Calculated properties

compound & symmetry & system & theory & volume per atom [Å3/atom] & observed \\
\hline
Ga₄Se₃S & Pm & - & PBE+D3(BJ) & 23.6 & - \\
BaSrTi2O6 & P4/mmm & - & PET-OMAD-S (machine-learned potential) & 12.2 & - \\
C & R3̄m & - & vdW-DF2 & 9.0 & C (Fd-3m): volume 5.67 Å³/atom (diffraction) \\
Sn6SSe3Te2 & C2/m & -2.4% biaxial strain in the (001) plane & DFT-r2SCAN & 27.7 & - \\